Simulation summary

Within optB88-vdW, an iodine atom occupying a tellurium lattice site (I_Te) in Ag2CdGeSe2Te2 in Fmm2 (1 in 8) is found to have a calculated largest gap near E_F of 0.204 eV and a calculated occupied-unoccupied gap of 0.000 eV.
Within SCAN+rVV10, Fe substituting for S (site 1 of 3) in ZrS3 in P21/m (2.78% Fe) is found to have a calculated largest gap near E_F of 0.715 eV and a calculated occupied-unoccupied gap of 0.715 eV. When undoped ZrS3 (P21/m) is measured, the band gap is 1.91 eV.
Within HSE06, an oxygen atom occupying a phosphorus lattice site (O_P) in Ga3AlP2As2 in Cmm2 (1 in 8) is found to have a calculated largest gap near E_F of 0.494 eV, a calculated occupied-unoccupied gap of 0.313 eV, a net spin magnetization integrated over the cell of 1 Bohr magnetons and a maximum spin magnetic moment on a single atom of 0.183 Bohr magnetons.
Within RS-DDH, a neutral selenium vacancy (V_Se) in Cd3S2Se in P63mc (36-atom cell) is found to have a calculated largest gap near E_F of 1.878 eV and a calculated occupied-unoccupied gap of 1.878 eV.
Within HSE06, Se substituting for P in B2PAs in Cm (under +1.2% of biaxial strain in the (10-10) plane ({211} on the underlying cubic axes), 1 in 9) is found to have a calculated largest gap near E_F of 1.502 eV and a calculated occupied-unoccupied gap of 0.000 eV.
Within r2SCAN, chalcopyrite silver aluminum selenide in I-42d is found to have a calculated largest gap near E_F of 1.785 eV and a calculated occupied-unoccupied gap of 1.785 eV. Experiment gives AgAlSe2 (I-42d) a band gap of 2.55 eV.
Within HSE06, a chlorine atom occupying a tellurium lattice site (Cl_Te) (site 3 of 8) in MgCd7Te8 in Cm (1 in 24) (remark: doubtful) is found to have a calculated largest gap near E_F of 1.056 eV.
A mercury atom occupying a gold lattice site (Hg_Au) in K4AuCuAs2 in C2/m (1 in 4) was studied in HSE06 (remark: doubtful: the moment doesn't fit the electron count, so bands are partly filled on this k-mesh), where its calculated largest gap near E_F equals 1.311 eV, its calculated occupied-unoccupied gap equals 0.000 eV, its net spin magnetization integrated over the cell equals 0.749 Bohr magnetons and its maximum spin magnetic moment on a single atom equals 0.079 Bohr magnetons.
Within HSE06, InGaAlP3 in P21 is found to have a calculated largest gap near E_F of 2.219 eV and a calculated occupied-unoccupied gap of 2.219 eV.
Within HSE06, the neutral lithium interstitial (Li_i) in Ca2SnGeSe4 in P2/m (32-atom cell) is found to have a calculated largest gap near E_F of 1.530 eV and a calculated occupied-unoccupied gap of 0.000 eV.
Ga4Al4As5Sb3 in P3m1 was studied in HSE06, where its calculated largest gap near E_F equals 0.403 eV and its calculated occupied-unoccupied gap equals 0.403 eV.
RbLiTe in P4/nmm was studied in HISS, where its calculated largest gap near E_F equals 3.411 eV and its calculated occupied-unoccupied gap equals 3.411 eV.
bismuth vanadate in Pnna was studied in HSE06, where its calculated largest gap near E_F equals 3.550 eV and its calculated occupied-unoccupied gap equals 3.550 eV.
A cobalt atom occupying an iridium lattice site (Co_Ir) in iridium(III) sulfide in Pbcn (1 in 16) was studied in HSE06, where its calculated largest gap near E_F equals 1.420 eV and its calculated occupied-unoccupied gap equals 1.420 eV.
Within DD-RSH-CAM, a chromium atom occupying an iron lattice site (Cr_Fe) in rhombohedral bismuth ferrite (1 in 6) is found to have a calculated largest gap near E_F of 4.026 eV, a calculated occupied-unoccupied gap of 4.026 eV, a net spin magnetization integrated over the cell of 2 Bohr magnetons and a maximum spin magnetic moment on a single atom of 4.358 Bohr magnetons.
Within HSE06, an iridium atom occupying a vanadium lattice site (Ir_V) in tetragonal lanthanum vanadate in I41/amd (1 in 6) (remark: doubtful) is found to have a calculated largest gap near E_F of 1.977 eV. Measurements on undoped LaVO4 (monoclinic monazite, P21/c) find a band gap of 3.5 eV (powder).
Within r2SCANh, Ba substituting for Rb in Rb2NiCl5 in I4mm (1 in 8) is found to have a calculated largest gap near E_F of 0.934 eV, a calculated occupied-unoccupied gap of 0.326 eV, a net spin magnetization integrated over the cell of 5 Bohr magnetons and a maximum spin magnetic moment on a single atom of 1.422 Bohr magnetons.
Within SCAN0, a neutral phosphorus-on-arsenic antisite defect (P_As) in In3P2As in P63mc (36-atom cell) is found to have a calculated largest gap near E_F of 1.884 eV and a calculated occupied-unoccupied gap of 1.884 eV.
Sr2HfPtO6 in C2/m was studied in HISS, where its calculated largest gap near E_F equals 4.453 eV and its calculated occupied-unoccupied gap equals 4.453 eV.
HgZn5Te6 in P-4m2 was studied in HSE06, where its calculated largest gap near E_F equals 1.653 eV and its calculated occupied-unoccupied gap equals 1.653 eV.
MgLaNO in Pmc21 was studied in r2SCAN, where its calculated largest gap near E_F equals 1.355 eV and its calculated occupied-unoccupied gap equals 1.355 eV.
Within HSE06, Sn4S4Se3Te in Cm is found to have a calculated largest gap near E_F of 0.769 eV and a calculated occupied-unoccupied gap of 0.769 eV.
A neutral magnesium vacancy (V_Mg) (site 3 of 3) in Mg3ZnO4 in C2/m (32-atom cell) was studied in PBEsol, where its calculated largest gap near E_F equals 2.395 eV and its calculated occupied-unoccupied gap equals 0.000 eV.
An yttrium atom occupying a magnesium lattice site (Y_Mg) in magnesium sesquicarbide in Pnnm (1 in 16) was studied in optPBE-vdW, where its calculated largest gap near E_F equals 1.455 eV and its calculated occupied-unoccupied gap equals 0.000 eV.